| formula | symmetry | case | method | volume per atom [Å3/atom] | measured |
|---|---|---|---|---|---|
| CoS2O5 | C2/c | - | PBE+U | 13.4 | - |
| MgZn4S3Se2 | No. 160 | - | PET-MAD-S 1.6+D3(BJ) (machine-learned potential) | 21.1 | - |
| Fe3PtNi8 | No. 47 | (100) in-plane biaxial strain of -1.5% | EAM (force field) | 11.1 | - |
| rock-salt CaS | - | - | PBEsol+D3(BJ) | 21.7 | volume 23.03 Å³/atom (diffraction) |